CrVSe2Te2 [P-6m2], neutral V vacancy, 24-atom cell, from the pure elements; LDA (remark: doubtful: it includes the strain energy of another functional's geometry); formation energy: 1.56 eV
ordered YSc1.5In0.5N3 [Pm]; PBE; Sc–neighbour distance averaged over the 5 closest atoms: 2.233 angstrom; In–neighbour distance averaged over the 5 closest atoms: 2.286 angstrom
ZnZr2PdIn [Cmmm]; PBE; DOS within ~0.4 eV of E_F: 0.640 states/eV per atom
ordered SnSi1.5Ge0.5C2 [P3m1], B-on-C substitution (next to 3 Si and 1 Sn), 1 out of 16; r²SCAN; DOS within ~0.4 eV of E_F: 0.046 states/eV per atom
ZnSiN2 [R3m]; PET-OMAD-S+D3(BJ) (machine-learned potential); elastic stiffness c44: 73.42 GPa
WGeSi [I4mm], (110) surface, 4.6 Å film; PBEsol; surface energy: 2.16 J m-2
ZrTiSe2S2 [Cmmm]; MACE-MPA-0 (machine-learned potential); cell volume per atom: 22.9 A^3/atom
PdAg3 [P-6m2], (11-20)-oriented surface, t_film = 4.2 Å; PET-MAD-S 1.6 (machine-learned potential); surface energy: 1.26 J m-2
Na3Cl2I [P-3m1], neutral vacant Na site (next to 3 Cl and 3 I), 24-site supercell; PBE (remark: doubtful: the moment doesn't fit the electron count, so bands are partly filled on this k-mesh); total magnetic moment per cell: 0.756 μ_B; maximum local spin moment: 0.145 μ_B
Hf2TaW2C5 [C2/m]; PBEsol; cell volume per atom: 11.1 A^3/atom
MnFePtNi9 [P4mm]; MACE-MPA-0 (machine-learned potential); B_0: 202 GPa
Ru2FeSn [Fm-3m]; MACE-MPA-0 (machine-learned potential); cell volume per atom: 15.2 A^3/atom [experiment: volume = 14.91 Å³/atom (diffraction)]
Tl3VSeS3 [R3m]; PBEsol; cell volume per atom: 26.2 A^3/atom
ordered Si1.5Ge1.5N4 [R-3m]; PBEsol; average ε_∞: 6.062
Ag2CO3 [P21/m], (001) surface, 14.8 Å film; HSE06@PBE; calculated lowest direct bandgap: 2.192 eV
1T-HfS2, 2D slab, 2-layer stack; LDA; electron affinity: 5.48 eV